When ordered Ge₀.₅Si₀.₅O₂ (P2₁) (ε_biax = +0.75% in the (001) plane) is calculated with GGA-PBE, the unit-cell parameter a is 5.118 Å, the lattice constant b is 5.154 Å, the cell length c is 7.137 Å, the density ρ is 2.906 g cm⁻³, the mean nearest-neighbour (NN) spacing is 1.673 Å and the smallest first-neighbour distance of germanium is 1.753 Å.

When W5Mo2 (Fmmm) (-3% biaxial strain in the (001) plane) is calculated with GGA-PBE, the unit-cell parameter a is 3.083 Å, the lattice constant b is 4.359 Å, the cell length c is 32.28 Å, the density ρ is 17.02 g cm⁻³, the mean nearest-neighbour (NN) spacing is 2.669 Å and the smallest first-neighbour distance of molybdenum is 2.669 Å.

We ran r²SCAN on SnGeSi2O8 (C2) (-0.8% uniaxial strain along [100]) and found that its unit-cell parameter a is 7.059 Å, its lattice constant b is 7.103 Å, its cell length c is 7.191 Å, its density ρ is 3.459 g cm⁻³, its mean nearest-neighbour (NN) spacing is 1.660 Å and its smallest first-neighbour distance of silicon is 1.623 Å.

We ran GGA-PBEsol on CaAgO2 (Cmme) and found that its unit-cell parameter a is 6.823 Å, its lattice constant b is 9.044 Å, its cell length c is 3.393 Å, its density ρ is 5.709 g cm⁻³, its mean nearest-neighbour (NN) spacing is 2.190 Å and its smallest first-neighbour distance of silver is 2.093 Å.

When Ag2CuAl (P3m1) (-1.6% uniaxial strain along [11-20]) is calculated with GGA-PBEsol, the unit-cell parameter a is 2.834 Å, the cell length c is 8.696 Å, the density ρ is 8.509 g cm⁻³, the mean nearest-neighbour (NN) spacing is 2.619 Å, the smallest first-neighbour distance of copper is 2.519 Å and the maximum first-shell bond length around copper is 2.834 Å.

When layered LiTiO₂ (-0.8% [11̄00] uniaxial strain) is calculated with GGA-PBEsol, the unit-cell parameter a is 2.862 Å, the cell length c is 14.84 Å, the density ρ is 4.088 g cm⁻³, the mean nearest-neighbour (NN) spacing is 2.048 Å, the smallest first-neighbour distance of oxygen is 2.035 Å and the maximum first-shell bond length around oxygen is 2.103 Å. In the lab, unstrained LiTiO2 (Fm-3m) shows a density of 3.8 g/cm³ (powder, cubic, disordered Li and Ti).

When tungsten tantalum oxide (WTa₃O₈) (Pmmm) (+0.8% [100] uniaxial strain) is calculated with GGA-PBE, the unit-cell parameter a is 2.868 Å, the lattice constant b is 7.046 Å, the cell length c is 7.060 Å, the density ρ is 9.946 g cm⁻³, the mean nearest-neighbour (NN) spacing is 2.023 Å and the smallest first-neighbour distance of tantalum is 2.018 Å.

When orthorhombic YBa₂Cu₃O₇ (ε_biax = -0.5% in the (001) plane) is calculated with r²SCAN, the unit-cell parameter a is 3.792 Å, the lattice constant b is 3.854 Å, the cell length c is 11.69 Å, the density ρ is 6.476 g cm⁻³, the mean nearest-neighbour (NN) spacing is 2.066 Å and the smallest first-neighbour distance of oxygen is 1.853 Å. In the lab, YBa2Cu3O7 (Pmmm) shows a = 3.813, b = 3.881, c = 11.63 Å (diffraction, on the paper's own axes). In the lab, unstrained YBa2Cu3O7 (orthorhombic, Pmmm) shows a density of 6.27 g/cm³.